Computed values

formula & space group & case & lab value & theory & computed maximum bandgap in the neighbourhood of the Fermi energy [eV] & computed gap between the highest occupied and lowest unoccupied levels [eV] \\
\hline
monoclinic ordered Ga$_{0.25}$Al$_{0.75}$N & Pm, No. 6 & neutral Ga vacancy ($\mathrm{V_{Ga}}$), supercell of 32 atoms & Ga0.25Al0.75N (alloy, wurtzite, P63mc): band gap = 5.25 eV (film, 300 K, deep-UV photoluminescence) & DFT (PBE) & 2.657 & 0.376 \\
In4Se3S & P3m1 & neutral Se-on-S antisite, 32-atom cell & - & PBE0@PBE & 1.754 & 1.754 \\
GeSe (germanium(II) selenide) & - & ultrathin sheet, biaxial strain ε$_∥$ = +0.75% & - & HSEsol & 0.981 & 0.981 \\
trigonal CdMg$_3$O$_6$Zn$_2$ & P3m1, No. 156 & neutral Zn on the Mg site ($\mathrm{Zn_{Mg}}$) (site 2 of 3), supercell of 36 atoms & - & DFT (PBE) & 0.949 & 0.949 \\
Tl3NbS2Se2 & Fmm2 & - & - & PBE0 & 3.316 & 3.316 \\
tetragonal ordered Sc$_{0.75}$In$_{0.25}$N & I4/mmm, No. 139 & neutral N vacancy ($\mathrm{V_{N}}$) (next to 2 In and 4 Sc), supercell of 32 atoms & - & DFT (PBE) & 0.216 & 0.000 \\
Ga3AlN4 & Pm & - & Al0.25Ga0.75N (alloy, amorphous): optical gap = 4.1 eV (film, from transmission cutoff near 300 nm, UV-visible transmission) & HSE06 hybrid DFT & 3.505 & 3.505 \\
orthorhombic ordered In$_{0.5}$Al$_{0.5}$P$_{0.5}$As$_{0.5}$ & Pmm2, No. 25 & neutral As on the In site ($\mathrm{As_{In}}$), supercell of 32 atoms & - & HSE06@PBE & 0.738 & 0.738 \\